First-principles data

1. hexagonal CdAg3 [P63/mmc], (0001) face, 7.2 Å thick film: revPBE (remark: doubtful: it includes the strain energy of another functional's geometry) surface energy 0.43 J/m2
2. orthorhombic B3SbAs2 [Imm2], (010) face, 15.7 Å thick film: DFT (r2SCAN) mean distance to the nearest neighbour 2.097 Å, distance between the film's outermost nuclei 14.37 Å, shortest distance between two atoms 2.067 Å
3. rhombohedral ordered ZnSn0.5Ge0.5O3 [R3], point defect Ge_Zn (q = 0) (site 2 of 2), supercell of 40 atoms: DFT-PBE mean outward shift of the defect site's first shell of neighbours 0.131 Å, largest shift of a host atom 0.132 Å
4. monoclinic OsCo2 [C2/c]: SCAN density of states within about 0.4 eV of the Fermi level 1.160 states/eV per atom
5. tetragonal In4GaAs2Bi3 [I-4m2]: DFT-PBE volume 34.3 Å³/atom
6. orthorhombic BIn3Sb2As2 [Amm2]: PET-OMAD-S (machine-learned potential) transverse speed of sound in a polycrystal 1.950 km/s, elastic Debye temperature 217.3 K
7. monoclinic ordered As2S1.5Se1.5 [Cm], 2D sheet, layer count 1: PBE+D3(BJ) ionization energy 5.27 eV
8. β-Sn3N4 [P63/m], (0001) face, 8.6 Å thick film: DFT-PBE ionization energy 5.56 eV; vs experiment: Sn3N4 (Fd-3m): ionisation energy 5.9 eV (film)
9. hexagonal ordered W0.25Mo0.75Se2 [P-6m2], point defect V_Se (q = 0) (site 1 of 4), relative to the pure elements, supercell of 36 atoms: DFT-PBE (remark: doubtful: it includes the strain energy of another functional's geometry) formation energy 2.64 eV
10. monoclinic Nb5Se2S2 [C2/m]: WC (remark: doubtful: it includes the strain energy of another functional's geometry) formation energy -0.89 eV/atom
11. MnP-type PtSi: DFT-PBE (remark: doubtful: it includes the strain energy of another functional's geometry) formation energy -0.66 eV/atom; vs experiment: formation enthalpy -120 kJ/mol, or -0.62 eV/atom (298.15 K)
12. trigonal Al2NP [P3m1]: DFT (LDA) volume 14.6 Å³/atom
13. Ti5CN4 [R-3m]: DFT-PBE lattice constant a 3.018 Å, lattice constant c 36.93 Å
14. Fe [Fm-3m], (110) surface, 3.6 Å film: DFT (LDA) (remark: doubtful) theoretical band gap 0.00 eV; vs experiment: bulk Fe (phase not stated): band gap 0 eV (a metal, no gap)
15. orthorhombic SnHfO4 [Cmmm], point defect F_O (next to 1 Hf and 2 Sn), 1 in every 16 substituted: SevenNet-l3i5 (machine-learned potential) substitution energy 0.15 eV
16. 1T-SnS2, point defect Al_Sn, -1.2% (0001) epitaxial strain, dopant fraction 1/9: PBE+D3(BJ) lattice constant a 3.623 Å, lattice constant c 5.632 Å, mean distance from the doped site to its 6 nearest neighbours 2.448 Å, change in volume per atom -3.883 %
17. rhombohedral PtTe [R-3m]: DFT-PBE lattice constant a 4.000 Å, lattice constant c 20.55 Å, density 11.29 g/cm³, mean distance to the nearest neighbour 2.620 Å, shortest distance between two atoms 2.620 Å; vs experiment: a = 3.953, c = 19.794 Å (single crystal, 200 K, single-crystal X-ray diffraction)
18. cubic Zn4S3O [P-43m]: DFT (r2SCAN) (remark: doubtful: it includes the strain energy of another functional's geometry) energy of mixing from ZnO and ZnS in the F-43m structure 76.64 meV/atom
19. Zn2NCl [P3m1]: PBE+D3(BJ) (remark: doubtful) shear modulus (Hill average) 16.06 GPa, Young's modulus (Hill average) 43.46 GPa, elastic constant C11 131.1 GPa, elastic constant C12 68.94 GPa, elastic constant C13 13.36 GPa, elastic constant C33 56.24 GPa
20. rhombohedral Al2S3 [R-3c], (10-10) face, 5.2 Å thick film: hybrid DFT (HSE06) theoretical smallest direct gap 4.082 eV; vs experiment: bulk Al2S3 (P61): band gap 4.1 eV
21. Li2Mg [Cmcm], (100) surface, 12.2 Å film: DFT-PBEsol work function 3.44 eV
22. zinc-blende InP, (110) face, 12.5 Å thick film: DFT-PBEsol ionization energy 5.19 eV; vs experiment: ionisation energy 5.85 eV ((110) face, photoemission)
23. monoclinic ordered Hf0.5Ti0.5N [P2/m], point defect V_Hf (q = 0) (site 2 of 2), supercell of 24 atoms: DFT-PBE mean outward shift of the defect site's first shell of neighbours 0.060 Å, largest shift of a host atom 0.172 Å
24. Sn3C2Ge [P3m1]: DFT-PBE density of states within about 0.2 eV of the Fermi level 0.229 states/eV per atom
25. monoclinic CuCo [C2/m]: DFT-PBE formation energy 0.13 eV/atom
26. Sb2S3 [Pnma], sheet, 3 layers: DFT (LDA) ionization energy 5.59 eV
27. rhombohedral ordered Sc0.5In0.25Ga0.25N [R-3m], point defect Si_Ga, 1 in every 4 substituted: DFT-PBEsol lattice constant a 3.153 Å, lattice constant c 30.41 Å, mean distance from the doped site to its 6 nearest neighbours 2.032 Å, change in volume per atom -1.335 %
28. orthorhombic GeSe, 2D sheet, layer count 1: DFT-PBE electron affinity 3.35 eV; vs experiment: GeSe (Pnma): electron affinity 4.27 eV (ionisation energy less the band gap)
29. tetragonal NbZrCN [P4/mmm], point defect V_Zr (q = 0), 32-atom supercell, +3.6% in-plane biaxial strain, (001)-oriented in the ordered crystal's frame: DFT-PBEsol mean outward shift of the defect site's first shell of neighbours 0.028 Å, largest shift of a host atom 0.091 Å
30. cubic ZnSe, (110) face, 12.0 Å thick film: TPSS (remark: doubtful: it includes the strain energy of another functional's geometry) surface energy 0.30 J/m2; vs experiment: surface energy 0.6 J/m² ((110) face, fracture energy, fracture experiments)
31. monoclinic SnPb3O4 [Pm], 2D sheet, layer count 1: vdW-DF-C09 (remark: doubtful) ionization energy 4.86 eV
32. trigonal Zr2ScCN2 [P3m1], point defect V_N (q = 0) (next to 6 Zr), relative to the pure elements, supercell of 24 atoms: MACE-MPA-0 (machine-learned potential) formation energy 3.59 eV